{"formula": "TiFeNiAl", "sg": "F-43m", "xc": "PBEsol", "elastic stiffness constant C12 [GPa]": 167.2, "elastic stiffness constant C44 [GPa]": 115.5, "isotropic Poisson ratio (VRH)": 0.336, "polycrystalline longitudinal elastic wave velocity vl [km s⁻¹]": 6.574, "S-wave velocity of the polycrystalline material [km s⁻¹]": 3.267, "elastic Debye temperature θD [K]": 475.6}
{"formula": "Ga2SrBaCl10", "sg": "Imm2", "xc": "r2SCAN", "CBM effective mass [m₀]": 0.68}
{"formula": "Ga3Al3N4P2", "sg": "P3m1", "case": "-1.5% uniaxial strain along [11-20]", "xc": "PBEsol", "DOS near EF (about ±0.4 eV) [states/eV per atom]": 0.085, "E_strained − E_unstrained [meV/atom]": 1.951, "applied uniaxial stress (σ > 0 for tension) [GPa]": -2.749}
{"formula": "Al2IBr", "sg": "C2/m", "xc": "r2SCAN+D3(BJ)", "cell volume per atom [Å³ per atom]": 36}
{"formula": "InSbSe2", "sg": "R3m", "xc": "optB88-vdW", "remark": "doubtful: it includes the strain energy of another functional's geometry", "ΔHf [eV per atom]": -0.3}
{"formula": "Sn5S2Se4Te4", "sg": "P3m1", "xc": "HSE06", "remark": "doubtful: it includes the strain energy of another functional's geometry", "ΔHf [eV per atom]": -0.2}
{"formula": "Cu5Ti", "sg": "F-43m", "xc": "PBEsol", "minimum optical phonon frequency ω_min at the Γ point (imaginary modes negative) [cm⁻¹]": 70.61}
{"formula": "MgNdPO", "sg": "R-3m", "case": "(11-20) biaxial strain, ε = -0.8%", "xc": "PBEsol", "remark": "doubtful: the gap is so narrow that the bands may be crossed or inverted", "calculated bandgap [eV]": 0.0}
{"formula": "Ga2Rh2YMg", "sg": "P-3m1", "xc": "PBEsol+DMFT", "largest screened d-shell local moment in the paramagnetic phase [μ_B]": 0.043, "maximum instantaneous local moment of a d shell [μ_B]": 1.125, "quasiparticle mass renormalization": 1.042}
{"formula": "Ti4C2SnPb", "sg": "P2/m", "xc": "r2SCAN", "calculated bandgap [eV]": 0.0}
{"formula": "NiAs-type NbS", "xc": "GW (G0W0 from PBEsol)", "DOS near EF (about ±0.2 eV) [states/eV per atom]": 0.665, "⟨vF⟩ [10⁵ m/s]": 5.651}
{"formula": "ZrCdN2", "sg": "I4_1/amd", "xc": "WC", "remark": "without LO-TO splitting", "highest-frequency Γ mode without LO–TO splitting [cm⁻¹]": 507}
{"formula": "Ga6Ni5Mn", "sg": "Immm", "case": "(001) biaxial strain, ε = +1%", "xc": "PBEsol", "remark": "not the ground state", "net spin moment [Bohr magnetons per atom]": 0.2}
{"formula": "UKCsBr6", "sg": "F-43m", "xc": "SevenNet-l3i5 (machine-learned potential)", "cell volume per atom [Å³ per atom]": 40}
{"formula": "HfNa2F6", "sg": "Immm", "xc": "r2SCAN-L", "ΔHf [eV per atom]": -3.5}
{"formula": "MgTiIrGa", "sg": "F-43m", "xc": "RPA@r2SCAN", "ΔHf [eV per atom]": -0.6}
{"formula": "cubic Bi2Pt", "xc": "r2SCAN", "DOS near EF (about ±0.4 eV) [states/eV per atom]": 0.347}
{"formula": "Zn3Hg3Se4Te2", "sg": "P3m1", "xc": "PET-OMAD-S (machine-learned potential)", "shear modulus (VRH average) [GPa]": 18.11, "E_VRH [GPa]": 48.58, "elastic stiffness constant C11 [GPa]": 78.90, "elastic stiffness constant C12 [GPa]": 36.81, "elastic stiffness constant C13 [GPa]": 34.45, "elastic stiffness constant C33 [GPa]": 90.32}
{"formula": "C20H18", "sg": "C2", "case": "(001) biaxial strain, ε = +3.6%", "xc": "r2SCAN+rVV10", "cell volume per atom [Å³ per atom]": 9, "observed": "unstrained C20H18 (C2): volume 9.16 Å³/atom (130 K, diffraction)"}
{"formula": "CdI2-type YbI2", "xc": "LDA", "CBM effective mass [m₀]": 0.53}
{"formula": "Sn2Pt5Sc", "sg": "I4/mmm", "xc": "PET-OMAD-S (machine-learned potential)", "minimum optical phonon frequency ω_min at the Γ point (imaginary modes negative) [cm⁻¹]": 61.82}
{"formula": "Rb2GeBr2I2", "sg": "I4/mmm", "case": "(001) biaxial strain, ε = +1%", "xc": "HSE06", "CBM effective mass [m₀]": 0.22}
{"formula": "AlIrBaO6", "sg": "P312", "xc": "N12", "DOS near EF (about ±0.4 eV) [states/eV per atom]": 0.650}
{"formula": "CdBeSeTe", "sg": "P-4m2", "xc": "PBEsol", "incompressibility [GPa]": 56}